Within PBEsol+DMFT, Zn2TiO4 in Fd-3m is found to have a max. long-lived d moment (PM state) of 0.000 μ_B and a maximum equal-time d-shell moment of 1.201 μ_B.

CuAuIn2S4 in I-4 was studied in DFT (PBEsol) (remark: without LO-TO splitting), where its maximum zone-center phonon frequency (no LO-TO splitting) equals 316 cm-1.

quartz-type GeO2 (+1.5% biaxial strain in the (0001) plane) was studied in DFT (PBEsol), where its min. optical phonon freq. at Γ (imag. as negative) equals 109.0 cm-1, its one-third of the trace of the high-frequency dielectric tensor equals 3.163, its polarization-averaged long-wavelength refractive index equals 1.779 and its birefringence n_∥ − n_⊥ relative to the optic axis equals 0.024. When unstrained GeO2 (P42/mnm) is measured, the electronic permittivity is 4.4 (along c). When unstrained GeO2 (hexagonal, P3121) is measured, the size of the birefringence is 0.04. When unstrained GeO2 (quartz, P3121) is measured, the refractive index is 1.735.

ZrHfN2 in P-6m2 was studied in PET-OMAD-S (machine-learned potential), where its elastic stiffness coefficient c44 equals 140.1 GPa, its ν (Hill average) equals 0.239, its polycrystalline P-wave velocity equals 6.369 km/s, its aggregate shear-wave velocity V_S equals 3.731 km/s and its θ_D from the mean sound velocity equals 545.1 K.

K6S2Se in I4/mmm was studied in optB88-vdW, where its electron band mass equals 0.32 mₑ.

Within BEEF-vdW, Rb2AuAgSe2 in C2/m is found to have a V/N of 38.9 Å3/atom.

Within SCAN+rVV10, Pt2Pd in I4/mmm is found to have a calculated E_gap of 0.00 eV.

Within DFT (r2SCAN), SiO2 in C2 (-2.4% biaxial strain in the (010) plane) is found to have a strain-induced change in total energy of 4.366 meV/atom and an average in-plane normal stress (+ tensile, − compressive) of -1.925 GPa.

RuIr3 in Pmmm was studied in vdW-DF-cx, where its V/N equals 14.0 Å3/atom.

ScLiTe2 in R3m was studied in DFT (PBEsol), where its enthalpy of formation equals -1.14 eV per atom.

CsLaO2 in P63/mmc was studied in hybrid DFT (HSE06), where its calculated E_gap equals 4.24 eV.

Within rVV10, CO2 in Pnma (remark: without LO-TO splitting) is found to have a maximum zone-center phonon frequency (no LO-TO splitting) of 2320 cm-1. Experimentally, CO2 (alpha-CO2 (cubic), Pa-3) has a highest zone-centre phonon of 2344 cm⁻¹ (film, 65 K, infrared transmission spectroscopy).

Within hybrid DFT (HSE06), Y3PtAl3Sn2 in P-62m is found to have a calculated E_gap of 0.00 eV.

MgLaPt2P2 in P-3m1 was studied in DFT (r2SCAN), where its enthalpy of formation equals -1.16 eV per atom.

Within DFT (LDA), Ti3Si in Pm-3m (remark: doubtful) is found to have a Fermi-surface average of v_F of 2.193 10⁵ m/s.

Within DFT (PBEsol), V4MoAl in P4/mmm is found to have a bulk modulus B_0 of 189 GPa.

Within DFT (r2SCAN), BaSrAsSbO6 in Cm is found to have an average As-site bond length (6 nearest neighbors) of 2.205 Å.

Within MGGAC, Ti5Cu in Cmmm (on the lattice of V5Cu) is found to have a calculated E_gap of 0.00 eV.

Within SevenNet-l3i5 (machine-learned potential), Ta2AgPdAl2 in C2/m (on the lattice of Ta2CuPdAl2) (remark: without LO-TO splitting) is found to have a maximum zone-center phonon frequency (no LO-TO splitting) of 526 cm-1.

Within hybrid DFT (HSE06), RuGa2 in Fddd (at 3 GPa) is found to have a min. optical phonon freq. at Γ (imag. as negative) of 81.00 cm-1.

Within DFT (PBEsol), La2LuAlO6 in P21/c is found to have a bulk modulus B_0 of 170 GPa.

Within optPBE-vdW, MnAl in Pm-3m (remark: without LO-TO splitting) is found to have a maximum zone-center phonon frequency (no LO-TO splitting) of 327 cm-1.

Within TM, Cu2ZrCl6 in R-3 (remark: doubtful) is found to have a hole conductivity effective mass (directional harmonic mean) of 2.302 mₑ.

Within DFT (PBEsol), HfIr2Ga in I4/mmm is found to have a min. optical phonon freq. at Γ (imag. as negative) of 125.1 cm-1.